Ti2AlC MAX phase, -2% [0001] uniaxial strain by WC → density of states within about 0.2 eV of the Fermi level 0.337 states/eV per atom
Nb2Mo5 (C2/m), (001)-plane biaxial strain: +1.5% by HISS → volume 16.2 Å³/atom
CsRbBr2Cl4 (R-3m) by r²SCAN → computed smallest direct gap 2.778 eV
Ti2TaC (P6_3/mmc), at 20 GPa by HSE06 → volume 12.9 Å³/atom
ScNb3C2P2 (P3m1) by vdW-DF3-opt1 → volume 13.8 Å³/atom
MgPb3TeS2Se (P1), at 0.5 GPa by mBJ → computed band gap 1.17 eV
gamma′-Ni3Al by EAM (force field) → shear modulus (Hill average) 43.52 GPa, Young's modulus (Hill average) 115.8 GPa, elastic constant C11 146.2 GPa, elastic constant C12 98.27 GPa, elastic constant C44 64.84 GPa, Poisson's ratio (Hill average) 0.331; vs measured: shear modulus 77.8 GPa (L1_2), Young's modulus 203.1 GPa (polycrystal, 298 K), C11 223 GPa (single crystal, 300 K), C12 149 GPa, C44 125 GPa (quoted from Yoo), Poisson's ratio 0.305 (polycrystal, 298 K)
Y4CoCuPd (P2/m) by SevenNet-l3i5 (machine-learned potential) (remark: without LO-TO splitting) → top optical phonon 181 cm-1
WAlO4 (Cmmm), +1.5% biaxial strain in the (001) plane by r²SCAN → density of states within about 0.2 eV of the Fermi level 0.169 states/eV per atom, energy relative to the unstrained cell 7.314 meV/atom, mean in-plane stress, positive in tension 7.701 GPa
Cs2PbF2Br2Cl2 (Fmmm) by PBEsol → volume 31.0 Å³/atom
Cd2HgSeTe2 (Imm2), in the Pb2HgSeTe2 lattice by TASK → computed band gap 0.00 eV
HfFePb2O6 (Fm-3m) by r²SCAN → net moment 0.40 μB/atom
AlBNAs (P3m1) by r²SCAN (remark: doubtful: it includes the strain energy of another functional's geometry) → energy of formation -0.19 eV/atom
PtCo3 (Pm-3m) by PET-OMat-S (machine-learned potential) → energy of formation -0.06 eV/atom
VFeIrNi (Pmmm) by r²SCAN (remark: doubtful) → volume 12.5 Å³/atom
Y6Sb5S (C2/m) by PBEsol → density of states within about 0.4 eV of the Fermi level 0.217 states/eV per atom
MnGe3Te4 (R-3m) by PBEsol → net moment 0.62 μB/atom
Sn2Ge5Se7 (R-3m), (0001)-plane biaxial strain: -1.5% by PBEsol → energy relative to the unstrained cell 3.314 meV/atom, mean in-plane stress, positive in tension -1.409 GPa
Tl2LiMnH6 (P-3m1), at 6 GPa by MACE-MPA-0 (machine-learned potential) → volume 10.3 Å³/atom
Hf2RhCu3Al2 (P3m1) by BLYP → density of states within about 0.2 eV of the Fermi level 0.531 states/eV per atom
Al6O (R-3m) by PBEsol (remark: without LO-TO splitting) → top optical phonon 666 cm-1
TiCoNiAl (F-43m) by optB86b-vdW → density of states within about 0.4 eV of the Fermi level 0.844 states/eV per atom, spin polarisation near the Fermi level -3.58 %
Cs2KHTe2O8 (C2/m) by MACE-MPA-0 (machine-learned potential) (remark: without LO-TO splitting) → top optical phonon 1454 cm-1
CoCuInSb (P2/m), +1.6% [010] uniaxial strain by PBEsol → density of states within about 0.2 eV of the Fermi level 0.504 states/eV per atom, energy relative to the unstrained cell 1.519 meV/atom, uniaxial stress, positive in tension 1.866 GPa
In2BAs3 (I4/mmm) by r²SCAN → energy of formation 0.43 eV/atom
alpha-MoB by HISS → computed band gap 0.00 eV; vs measured: band gap 0 eV (α, metallic, no gap)
Sc2S2Te (Immm) by PBEsol (remark: without LO-TO splitting) → top optical phonon 331 cm-1
Si2S3Se (P1), P1 order by r2SCAN+D4 (remark: doubtful: it includes the strain energy of another functional's geometry) → energy of formation -0.73 eV/atom
ZnSiO3 (R3c) by PBEsol → elastic constant C13 123.0 GPa, elastic constant C33 383.8 GPa, elastic constant C44 127.6 GPa, Poisson's ratio (Hill average) 0.255, longitudinal speed of sound in a polycrystal 8.930 km/s, transverse speed of sound in a polycrystal 5.124 km/s
C14H4I6N4 (P-1) by PBEsol+D3 → energy of formation 0.13 eV/atom
HfTi7B4N4 (Cm), in the HfSn7B4N4 lattice by PBEsol (remark: doubtful: a control may not isolate what it is meant to, or may not be quite as described) → density of states within about 0.4 eV of the Fermi level 0.491 states/eV per atom
MgZn4SSe4 (I-4m2), in the CdZn4SSe4 lattice by PBEsol → hole mass (harmonic mean over directions) 0.307 m_e, shear modulus (Hill average) 25.48 GPa, Young's modulus (Hill average) 66.85 GPa, elastic constant C11 101.8 GPa, elastic constant C12 27.02 GPa